With PBEsol, we obtain for the (111) facet of AuCu3-type YIn3 (5.3 Å film) a work function φ of 3.58 eV.
With PBEsol, we obtain for Au_Mg (site 1 of 2) in Al1 Mg2 Nb1 O6 (R3) (25% Au) a theoretical max. energy gap near E_F of 1.974 eV and a theoretical E_gap (HOMO-LUMO) of 0.000 eV.
With r2SCAN, we obtain for the (110) facet of Mg1 N2 Ta1 (P4/mmm) (10.9 Å film) (remark: doubtful) a work function φ of 2.55 eV.
Calculations on Sb_Mo in Mo1 S3 Se1 W1 (P3m1) (1 in 4) with PBE yield a highest spin moment of any atom of 0.282 μB.
With MACE-MPA-0 (machine-learned potential), we obtain for Y_La in La1 Mg2 O6 Ta1 (R-3) (1 in 4) a substitution energy of -0.29 eV.
With PET-MAD-S 1.6 (machine-learned potential), we obtain for a 2D sheet of Ga6 S1 Se1 Te4 a highest zone-center phonon frequency of the computed cell of 329.4 cm-1 and a mixing energy relative to isostructural Ga3Te2Se and Ga3Te2S sheets of 0.357 meV atom⁻¹.
With rSCAN, we obtain for the (111) facet of Rh (Fm-3m) (10.9 Å film) a work function φ of 5.23 eV. In the lab, the (111) surface of Rh (Fm-3m) shows a work function of 5.46 eV (single crystal, (111) face, recommended value from a review of measurements).
With PW91, we obtain for the (010) facet of Pt2 Y1 Zr1 (Amm2) (5.3 Å film) a work function φ of 3.25 eV.
Calculations on the (100) facet of Os1 Sb1 Se1 (P2_1/c) (11.7 Å film) with SCAN yield an electron affinity χ of 4.66 eV.
Calculations on the (001) surface of scheelite-type NaO4I (I41/a) (14.7 Å film) with PBE0@PBE yield an electron affinity χ of 4.94 eV.
With PBE, we obtain for the (110) facet of Mg2 O4 Sn1 Zn1 (I4mm) (8.7 Å film) an electron affinity χ of 2.67 eV.
Calculations on N3 Nb1 Ta2 (P-6) with PBEsol yield an a-axis lattice constant of 5.188 angstrom and a c-axis length of 2.896 angstrom.
With SevenNet-l3i5 (machine-learned potential), we obtain for Fe1 Ge1 Rh1 (P-62m) an E_form of -0.30 eV per atom.
With PBEsol, we obtain for Pb5 Se6 Sn1 (C2/m) a minimum interatomic distance of 2.982 angstrom.
Calculations on the (110) facet of orthorhombic tridymite (SiO2) (C222_1) (13.1 Å film) with PBEsol yield an ionisation energy of 6.50 eV. Experiment gives SiO2 (amorphous) an ionisation energy of 9.4 eV.
With MACE-MPA-0 (machine-learned potential), we obtain for Ge1 O8 Si1 Sn1 Ti1 (P1) a bulk elastic modulus of 17 GPa.
With PBEsol, we obtain for Hf1 N4 Zr3 (Pm-3m) a density of electronic states g(E) within roughly 0.4 eV on either side of the Fermi level of 0.322 states/eV per atom, a G_Hill of 161.8 GPa, a Hill-averaged Young's modulus of 406.1 GPa, a highest zone-center phonon frequency of the computed cell of 510.5 cm-1, an energy of mixing ΔE_mix (reference states: ZrN and HfN, both in space group Fm-3m) of 2.172 meV atom⁻¹ and a Poisson's ratio (Voigt–Reuss–Hill average) of 0.255.
Calculations on a 2D sheet of Bi4 S1 Se3 Te2 (C2/m) (2 layers) with PBE+D3(BJ) yield an energy of cleavage of 0.40 J m-2.
Calculations on Hf1 N2 W1 (P-6m2) with r2SCAN yield a density of electronic states g(E) within roughly 0.2 eV on either side of the Fermi level of 0.116 states/eV per atom.
With PBE+D3, we obtain for Al_In^{×} (site 2 of 3) in Al1 In5 Sb6 (Pmm2) (24-atom cell, from the pure elements) (remark: doubtful: it includes the strain energy of another functional's geometry) a ΔE_f of -0.14 eV.
Calculations on the (11-20) facet of Cu1 Fe1 (R-3m) (8.7 Å film) with PBEsol yield an avg. NN distance r_NN of 2.423 angstrom, a distance between the top and bottom atomic planes of the slab of 7.361 angstrom and a minimum interatomic distance of 2.372 angstrom.
Calculations on Na4Li2ZnGa2 (Cm) with PET-OMat-S (machine-learned potential) yield a highest zone-center phonon frequency of the computed cell of 289.2 cm-1.
With revPBE, we obtain for the (100) facet of Al4 Cu1 Pt1 (I422) (6.0 Å film) a work function φ of 4.13 eV.
With rev-vdW-DF2, we obtain for S_W^{×} (site 1 of 3) in Mo1 S8 W3 (Pmm2) (24-atom cell, from the pure elements) a ΔE_f of 5.69 eV.